Within LC-ωPBE, C₂HCl₅ (Pnma, orthorhombic) is found to have a calculated lowest direct band-gap energy E_dir of 12.41 eV. Ag1 As2 La2 O1 (C2/m, monoclinic) (uniaxial [001] strain of +1.6%) was studied in PBEsol+D3(BJ) (remark: doubtful: the gap is so narrow that the bands may be crossed or inverted), where its calculated lowest direct band-gap energy E_dir equals 0.129 eV. C10H11NTe (P-1) (at 4 GPa) was studied in DD-RSH-CAM, where its calculated lowest direct band-gap energy E_dir equals 4.395 eV. Within HSE, NaIF6 (R-3m) is found to have a calculated lowest direct band-gap energy E_dir of 5.024 eV, a harmonic average of the effective mass of holes over crystal directions of 3.517 m0 and a 50th-percentile optical transition energy of 9.204 eV. C₁₂H₂₄N₂S₂ (P1̄, triclinic) was studied in PBEsol+D3(BJ), where its calculated lowest direct band-gap energy E_dir equals 2.044 eV. silver perrhenate (I4₁cd, tetragonal) was studied in HSE (remark: doubtful: it relaxed to a cell whose proportions differ from the given one's by over 8%), where its calculated lowest direct band-gap energy E_dir equals 4.348 eV, its harmonic average of the effective mass of holes over crystal directions equals 3.635 m0, its G_VRH equals 5.64 GPa, its Hill-averaged Young's modulus equals 15.60 GPa, its elastic constant C11 equals 24.33 GPa and its elastic constant C12 equals 14.22 GPa. Within RS-DDH, Ca2HfTiO6 (I4/m) is found to have a calculated lowest direct band-gap energy E_dir of 4.867 eV. Within r²SCAN, CaC4O4 (I41/amd) (+0.8% uniaxial strain along [100]) is found to have a calculated lowest direct band-gap energy E_dir of 4.289 eV. Au1 H2 Li1 (R3̄m, rhombohedral) was studied in QSGW, where its calculated lowest direct band-gap energy E_dir equals 1.631 eV. Within HSE, As4 B1 Ga4 P1 (Imm2, orthorhombic) is found to have a calculated lowest direct band-gap energy E_dir of 0.964 eV. ordered PbSe₀.₅Te₀.₅ (Pmn2₁, orthorhombic) was studied in GW (G0W0@HSE06), where its calculated lowest direct band-gap energy E_dir equals 0.999 eV. Experimentally, PbSe0.5Te0.5 (alloy, Fm-3m) has a band gap of 0.3 eV (300 K, optical gap). Within DSH, Hf1 Mg1 O6 Sc2 (R3, rhombohedral) is found to have a calculated lowest direct band-gap energy E_dir of 7.821 eV.